Calculated properties

formula; space group; theory; volume [Å³/atom]; expt.
orthorhombic tridymite (SiO2); C2221; PBE; 15.7; volume 15.08 Å³/atom (diffraction)
orthorhombic PdCo3Si8; Cmmm; LDA; 12.9; -
trigonal MgZnSSe; P3m1; LDA; 22.2; -
tetragonal ZrO2; P42/nmc; LDA; 10.8; volume 11.13 Å³/atom (diffraction)
cubic Y2CaSe4; Fd-3m; MACE-MPA-0+D3(BJ) (machine-learned potential); 30.2; -
orthorhombic ZnSn2O5; Cmcm; MACE-MPA-0 (machine-learned potential); 13.5; -
monoclinic Ge4SOSeTe; Pm; rVV10; 24.1; -
orthorhombic SnO; Pmn21; PET-OMAD-S+D3(BJ) (machine-learned potential); 16.5; SnO (P4/nmm): volume 17.48 Å³/atom (diffraction)
ilmenite-type LiAsO3; -; PBEsol; 9.6; volume 9.48 Å³/atom (diffraction)
BiSeCl; Pnma; PBE; 34.8; -
tetragonal ordered KBr0.5Cl0.5; P4/mmm; PET-MAD-S 1.6 (machine-learned potential); 33.7; -
orthorhombic Sr2CuO3; Immm; PBE+D3; 14.8; volume 14.54 Å³/atom (diffraction)
orthorhombic Ta2NbC3; Immm; PBE; 11.2; -
tetragonal Ga2AlN2P; I-4m2; PBE; 13.9; -
orthorhombic W3SiGe5; Fmm2; MACE-MPA-0 (machine-learned potential); 15.1; -
AlBSb2; R3m; PBEsol; 23.4; -